Simulation summary

Compound & Symmetry & Case & Functional & Remark & Result & measured \\
\hline
La$_4$N$_3$F$_3$ & P2/m & -1.5% biaxial strain parallel to (001) & r2SCAN meta-GGA & - & mean electron effective mass 0.67 electron masses & - \\
scandium gallium oxide (ScGaO$_3$) & R3c & +1% biaxial strain parallel to (0001) & PET-MAD-S 1.6+D3(BJ) (machine-learned potential) & - & volume 10.7 Å³ per atom & - \\
NiMn$_2$SSe$_2$ & P3m1 & - & DFT (PBEsol) & - & density of states within about 0.2 eV of the Fermi level 0.443 states/eV per atom; spin polarisation near the Fermi level 28.40 %; largest spin moment on one atom 3.712 μB & - \\
Ga$_3$P$_2$As & Cc & -2% biaxial strain parallel to (001) & GLLB-SC & - & hole mass (harmonic mean over directions) 0.220 m_e & - \\
ordered Sc$_{0.5}$In$_{0.5}$N & R-3m & +1% biaxial strain parallel to (10-10) & LAK & - & computed band gap 2.41 eV & - \\
hexagonal germanium dioxide & - & +1.5% strain along [1-100], no Poisson relaxation & SevenNet-0 (machine-learned potential) & - & energy relative to the unstrained cell 0.553 meV/atom; uniaxial stress, positive in tension 0.818 GPa & - \\
layered MoLiO$_2$ & R-3m & - & r2SCAN+rVV10 & doubtful: it includes the strain energy of another functional's geometry & formation energy -2.08 eV per atom & - \\
ordered In$_{0.5}$Ga$_{0.5}$P & P3m1 & - & DFT-LDA & - & formation energy -0.28 eV per atom & - \\
ordered Cd$_{0.5}$Hg$_{0.5}$S$_{0.5}$Se$_{0.5}$ & P3m1 & - & MACE-MPA-0 (machine-learned potential) & - & volume 28.6 Å³ per atom & - \\
cadmium hafnium tin oxide (Cd$_4$HfSnO$_8$) & P2/m & P = 5 GPa & HSE06@PBE & - & computed band gap 2.51 eV & - \\
corundum-type indium oxide & R-3c & +3.6% biaxial strain parallel to (0001) & PET-OMAD-S+D3(BJ) (machine-learned potential) & - & volume 13.0 Å³ per atom & unstrained In2O3 (R-3c): volume = 12.61 Å³/atom (diffraction) \\
niobium sulfide (Nb$_2$S$_5$) & Pmmn & - & DFT (PBEsol) & doubtful & hole mass (harmonic mean over directions) 2.225 m_e & - \\